First-principles data

Na₂Br₃ (sodium bromide) in No. 167; PBE+D4; density of electronic states g(E) within roughly 0.2 eV on either side of the Fermi level: 0.832 states/eV per atom
Co (cobalt) in No. 225, under 10 GPa pressure; EAM (force field); volume: 10.6 Å3/atom [measured: Co (Fm-3m) at ambient pressure: volume = 11.13 Å³/atom (diffraction)]
YTe₂I₂, 2D slab; HSE06@PBE; calculated VBM–CBM gap: 1.67 eV
Ni (nickel) in No. 227, under 4.5 GPa pressure; PBEsol; calculated VBM–CBM gap: 0.00 eV [measured: Ni (Fm-3m) at ambient pressure: band gap = 0 eV (a metal, no gap)]